DFT results

Pd2Ni [Immm], (001) surface, 12.2 Å film by HSE (remark: doubtful: it includes the strain energy of another functional's geometry) => surface energy γ 1.1 J/m^2
InSnCrF6 [P3], sheet, 1 layer by LDA+U => highest spin moment of any atom 2.823 μB
Ga$_{5}$P$_{2}$Sb$_{3}$ [R3m, no. 160], (11$\bar{2}$0) slab, 4.1 Å slab by GGA-PBEsol => calculated E$_{g}$ (direct) 1.489 eV; vs experiment: GaP0.40Sb0.60 (alloy, zinc blende, F-43m): band gap 1.04 eV (film, 300 K, spectroscopic ellipsometry)
PtSn$_{2}$HfS$_{8}$ [C2/m, no. 12], Sn-site Ga (Ga$_{\mathrm{Sn}}$), 1/4 substitution by HSE (remark: doubtful: the k-mesh, or the interpolation on it, may be too coarse) => calculated largest spacing between adjacent energy levels near the Fermi level 1.411 eV
Cd5S4Se [I-4], (100) surface, 13.9 Å film by r2SCAN+rVV10 => valence band maximum below the vacuum level 6.1 eV
Al$_{3}$InAs$_{2}$Sb$_{2}$ [P3m1, no. 156] by GGA-PBEsol => formation energy from the elements -0.2 eV/atom
SbSe$_{2}$ [C2/m, no. 12], two-dimensional structure, 4-layer stack by LDA+SOC => calculated E$_{g}$ 0.6 eV
Ga$_{2}$PdSc$_{3}$ [P4/mmm, no. 123], (101) slab, 9.4 Å slab by GGA-PBEsol => electron work function 3.6 eV
Al$_{4}$Ni$_{2}$PtRu [P4mm, no. 99] by HSE (remark: doubtful: it includes the strain energy of another functional's geometry) => formation energy from the elements -0.9 eV/atom
RuNi4Al5 [P4/m], (101) surface, 10.7 Å film by GGA-PBEsol => electron work function 4.6 eV
BaSr2Mg [C2/m], Mn substituting for Mg, 1 in 8 by HSE => D(E) averaged from about 0.4 eV below to about 0.4 eV above E$_{F}$ 0.914 states/eV per atom, DOS spin polarization near E$_{F}$ -0.58 %, net μ$_{spin}$ per cell 4.612 μB, highest spin moment of any atom 4.921 μB
Y2Rh4AlGe3 [P-4m2] by GGA-PBEsol => formation energy from the elements -0.9 eV/atom
Hf3VZn8 [Cm] by GGA-PBEsol => D(E) averaged from about 0.4 eV below to about 0.4 eV above E$_{F}$ 0.697 states/eV per atom, DOS spin polarization near E$_{F}$ -19.44 %, highest spin moment of any atom 2.044 μB
GaLa$_{2}$N$_{3}$ [C2/c, no. 15], (001) slab, 5.9 Å slab by HISS => calculated E$_{g}$ 2.7 eV
Ni$_{2}$Fe$_{2}$Ir$_{3}$ [Cmcm, no. 63] by GAM => D(E) averaged from about 0.4 eV below to about 0.4 eV above E$_{F}$ 1.015 states/eV per atom, DOS spin polarization near E$_{F}$ -12.80 %, highest spin moment of any atom 2.957 μB
Zn$_{4}$CdSe$_{2}$Te$_{3}$ [Cm, no. 8], Te-site Sb (Sb$_{\mathrm{Te}}$) (site 1 of 3), 16.7% Sb doping by r²SCAN => cell parameter a 22.15 Å, cell parameter along the b axis 4.186 Å, unit-cell edge length c 6.116 Å, mean dopant-site bond length (CN = 4) 2.603 Å, relative change in volume per atom -0.288 %